Simulation summary

[AM05] Zr2CuAl2 (P4/mbm), on the lattice of Zr2AuAl2: calculated electronic band gap = 0.0 eV
[GGA-PBEsol] Pb2Be4S3Se3 (P3m1): density of states within about 0.4 eV of the Fermi energy = 0.232 states/eV per atom
[r²SCAN] K3La3S3Te2Se (Cm): ρ = 4.057 g cm⁻³, average distance from each atom to its closest neighbor = 3.073 Å, lattice parameter a = 7.703 Å, lattice constant b = 13.34 Å, c = 8.101 Å, β angle of the conventional unit cell = 108.5 deg
[DFT-LDA] YTaO4 (I-4m2): C13 = 131.5 GPa, C33 = 211.2 GPa, C44 = 4.86 GPa, Poisson's ratio (Hill) = 0.423
[GGA-PBEsol] CaZn2Ga4 (I4/mmm): lowest optical-branch frequency at the BZ center (negative for an imaginary mode) = -41.26 cm⁻¹
[Stillinger-Weber (force field)] ordered ZnS0.5Te0.5 (P3m1), uniaxial strain ε = +1.5% along [0001]: elastic strain energy = 1.625 meV/atom, stress along the uniaxial loading direction (positive for tension) = 1.434 GPa
[DSH] GaPO4 (I-4), +1.5% uniaxial strain along [110], other dimensions held: calculated minimum direct energy gap = 9.989 eV [experimental value: unstrained GaPO4 (P3121): band gap = 7.1 eV]
[rVV10] HfSeTe (P3m1), +3.6% uniaxial deformation along [11-20], cell otherwise fixed: lowest optical-branch frequency at the BZ center (negative for an imaginary mode) = 15.33 cm⁻¹